Simulation summary

Calculations on NbMnTe4 in P2/m, No. 10 (on the lattice of IrMnTe4) with rVV10 (remark: without LO-TO splitting) yield a highest Γ-point phonon frequency of 212 cm⁻¹.
Calculations on CuC2N3 in Cmcm, No. 63 (+1% biaxial strain in the (001) plane) with HSE06+BSE yield an Eb^exc of the direct-exciton ground state of 0.840 eV, a lowest bright exciton energy of 3.291 eV and a BSE refractive index at 589 nm of 2.239.
With r²SCAN, we obtain for BaAuBSe3 in C2/m, No. 12 (at 6 GPa) a wavenumber of the lowest-lying optical phonon at the Brillouin zone centre (negative if imaginary) of 25.35 cm⁻¹.
With BEEF-vdW, we obtain for CoBiTe in Pmn21 a density of electronic states g(E) within roughly 0.2 eV on either side of the Fermi level of 0.493 states/eV per atom.
Calculations on Pd9MgZn2 in P-3m1, No. 164 with r²SCAN yield an E_f of -0.37 eV per atom.
Calculations on SrCO3 in Imm2, No. 44 with GGA-PBEsol yield a Voigt–Reuss–Hill shear modulus of 16.67 GPa, a polycrystalline Young's modulus (Hill) of 45.93 GPa, a polycrystalline Poisson's ratio ν (Hill average) of 0.378, a longitudinal sound velocity vl (polycrystalline) of 4.842 km/s and a shear sound speed (polycrystalline) of 2.145 km/s. Experiment gives SrCO3 (Pnma) a longitudinal speed of sound of 5.3 km/s (isotropic average from Brillouin elastic constants) and a transverse speed of sound of 2.8 km/s (isotropic average from Brillouin elastic constants). Experiment gives SrCO3 (strontianite (aragonite type), Pnma) a shear modulus of 32 GPa (single crystal, 298 K, aggregate from single-crystal stiffnesses, Brillouin spectroscopy).
Calculations on FeRh2In in P4/mmm, No. 123 (-4.5% uniaxial strain along [100], other dimensions held) with r²SCAN (remark: without LO-TO splitting) yield a highest Γ-point phonon frequency of 261 cm⁻¹.
With optB88-vdW, we obtain for In2S2Se in I41md, No. 109 a theoretical band gap of 1.69 eV.
Calculations on CeCoGe3 in I4mm, No. 107 (+0.5% uniaxial strain along [100]) with PET-OMat-S (machine-learned potential) yield a V/N of 18.3 A^3/atom. When unstrained CeCoGe3 (I4mm) is measured, the volume is 18.34 Å³/atom (diffraction).
With SevenNet-l3i5 (machine-learned potential), we obtain for Ca3Y2ScPt6 in C2, No. 5 an E_f of -1.07 eV per atom.
With GGA-PBEsol, we obtain for NaTlS in P3m1, No. 156 an E_f of -0.65 eV per atom.
With HSE, we obtain for SrAu3Ga2 in P6/mmm, No. 191 a wavenumber of the lowest-lying optical phonon at the Brillouin zone centre (negative if imaginary) of 38.92 cm⁻¹.
With r²SCAN, we obtain for B2 RhIn (+0.8% biaxial strain in the (110) plane) a V/N of 16.6 A^3/atom. When unstrained RhIn (Pm-3m) is measured, the volume is 16.32 Å³/atom (diffraction).
With HSE, we obtain for Ag2ZnGeS3Se in Cm, No. 8 a theoretical smallest valence-to-conduction band gap at the same k-point of 1.418 eV.
With PET-OMat-S (machine-learned potential), we obtain for ordered Sn0.25Ge0.75S0.25Se0.75 in R3m, No. 160 an elastic modulus C44 of 26.72 GPa, a polycrystalline Poisson's ratio ν (Hill average) of 0.251, a longitudinal sound velocity vl (polycrystalline) of 3.451 km/s, a shear sound speed (polycrystalline) of 1.990 km/s and an elastic-constant Debye temperature TD of 227.3 K.
With HSE, we obtain for KMg4SbBi2 in P4/mmm, No. 123 (+2.4% uniaxial strain along [001]) a theoretical band gap of 1.27 eV.